1. La2STeH2 (space group P-3m1), +3% axial strain in the [1-100] direction: DD-RSH-CAM computed smallest direct gap 2.560 eV
2. In2ZnSiO4 (space group C2/m): r2SCAN meta-GGA lattice constant a 12.95 Å, lattice constant b 2.876 Å, lattice constant c 5.229 Å, density 6.643 g/cm³, mean distance to the nearest neighbour 1.943 Å, β of the conventional cell 96.39 °
3. CaLaAuSSe2 (space group Cmcm): DFT (PBEsol) electron effective mass 0.21 electron masses
4. Rb2Sc2Bi2S (space group I4/mmm), in the Cs2Sc2Bi2S lattice: r²SCAN+rVV10 mean distance to the nearest neighbour 2.948 Å, mean distance from the Rb site to its 5 nearest neighbours 3.714 Å
5. Ni2MoS2Se4 (space group P3m1), in the V2MoS2Se4 lattice: rVV10 reflectance at 589 nm 39.32 %, refractive index at 589 nm 3.305, extinction coefficient at 589 nm 1.804, refractive index at 193 nm 1.545, extinction coefficient at 193 nm 1.329
6. RbFeF6 (space group R-3): HSE06 hybrid DFT (remark: doubtful: it includes the strain energy of another functional's geometry) formation energy -2.10 eV per atom
7. Ta5Cr4 (space group I4/mmm), (110) biaxial strain, ε_∥ = -3%, ε_⊥ = 0: r2SCAN meta-GGA (remark: doubtful) energy relative to the unstrained cell 46.14 meV/atom
8. InNbP2O8 (space group C2/m), at a pressure of 9 GPa: HSE06 hybrid DFT volume 12.7 Å³ per atom
9. Ti5Sn (space group Cmmm): r²SCAN+SOC formation energy -0.21 eV per atom
10. SiO2 (space group P6322): DFT (PBEsol) (remark: without LO-TO splitting) highest zone-center phonon 1247 cm⁻¹; vs lab value: SiO2 (P42/mnm): highest zone-centre phonon = 966.2 cm⁻¹ (Raman)
11. BeCd2Te3 (space group Cmc21): HSE06 hybrid DFT computed band gap 2.25 eV
12. RbKSc2S4 (space group P-6m2): DFT (PBEsol) computed band gap 1.66 eV